Computed values

Formula; Symmetry; expt.; Method; Result
tetragonal Al₂SeO₆; No. 136; -; HSE06; calculated minimum direct energy gap 3.49 eV
tetragonal Li₂SrGeS₄; No. 121; band gap 3.75 eV (tetragonal), band gap 3.75 eV (powder, optical absorption edge), density 3.027 g/cm³ (tetragonal, X-ray density); HSE06; "calculated minimum direct energy gap 3.24 eV; calculated band gap including spin-orbit coupling 3.24 eV; theoretical density 2.99 g/cc; decomposition energy (negative if stable) -30 meV atom⁻¹"